Calculated properties

monoclinic NSe [C2/c], external pressure of 2 GPa
functional: mBJ
calculated band-gap energy: 2.2 eV

rock-salt NaF [Fm-3m], +1.5% biaxial strain in the (111) plane
functional: PBEsol+D3
calculated band-gap energy: 6.1 eV
experiment: unstrained NaF (Fm-3m): band gap = 11.5 eV

hexagonal Mg2ZnO3 [P-6m2]
functional: HSE06
calculated band-gap energy: 3.6 eV

CuNbO3 [C2/m], +2% biaxial strain in the (001) plane
functional: LDA
calculated band-gap energy: 1.2 eV
experiment: unstrained CuNbO3 (C2/m): optical gap = 2.0 eV (at an unstated temperature)

RbCl3 [R-3m]
functional: DD-r²SCANH
calculated band-gap energy: 6.4 eV

InGaAlP3 [P63mc]
functional: HSE12
calculated band-gap energy: 2.1 eV

orthorhombic Cs2CaS2 [Ibam]
functional: optB88-vdW
calculated band-gap energy: 2.5 eV

tetragonal Rb2MnF4 (rubidium tetrafluoromanganate(II)) [I4/mmm]
functional: LDA
remark: not the ground state
calculated band-gap energy: 1.1 eV

trigonal Cr2MoVN4 [P3m1], (0001)-plane biaxial strain: +0.8%
functional: HSEsol+SOC
calculated band-gap energy: 0.0 eV

monoclinic LiTa2NbO8 [Cm]
functional: HSE06
calculated band-gap energy: 3.9 eV

tetragonal BaPdSi3 [I4mm]
functional: WC
calculated band-gap energy: 0.0 eV

AlB2-type scandium diboride [P6/mmm], +1.6% equibiaxial strain in (0001), other strain components zero
functional: TM
calculated band-gap energy: 0.0 eV
experiment: unstrained ScB2 (P6/mmm): band gap = 0 eV (a metal, no gap)

orthorhombic SbNbO4 [Cmc2_1], (001)-plane biaxial strain: -0.8%
functional: HSEsol
calculated band-gap energy: 3.3 eV
experiment: unstrained SbNbO4 (Pna21): band gap = 3.12 eV (powder)

rhombohedral In6AlSb7 [R3m]
functional: r²SCAN
calculated band-gap energy: 0.2 eV

trigonal lithium niobate, (0001)-plane biaxial strain: -2%
functional: LC-ωPBE
calculated band-gap energy: 10.5 eV
experiment: unstrained LiNbO3 (ferroelectric, R3c): optical gap = 3.78 eV (direct, optical absorption)

tetragonal CdP2 (cadmium diphosphide) [I4_122]
functional: r²SCANh
calculated band-gap energy: 1.5 eV
experiment: CdP2 (P43212): band gap = 2.02 eV (single crystal, 293 K)

cubic PdSn2 [Fm-3m]
functional: MS0
calculated band-gap energy: 0.0 eV
experiment: PdSn2 (I41/acd): band gap = 0 eV (a metal, no gap)

LiIn2SbTe2 [I-4m2]
functional: PBEsol
calculated band-gap energy: 0.4 eV

rhombohedral KTlSn2Br6 [R3]
functional: DD-r²SCANH
calculated band-gap energy: 4.1 eV

rhombohedral Ga7NP6 [R3m]
functional: LDA
calculated band-gap energy: 0.0 eV

Heusler ZrPd2Al [Fm-3m], +2% biaxial strain in the (001) plane
functional: HSE06
calculated band-gap energy: 0.0 eV
experiment: unstrained ZrPd2Al (Heusler, Fm-3m): band gap = 0 eV (a metal, no gap)

tetragonal Au2InAlSe4 [I-4]
functional: HISS
calculated band-gap energy: 0.8 eV

monoclinic Ce2Co2Si3Ge3 [C2]
functional: HSE06
calculated band-gap energy: 0.0 eV

tetragonal CuAu2SbSe4 [I-4]
functional: r²SCAN
calculated band-gap energy: 0.0 eV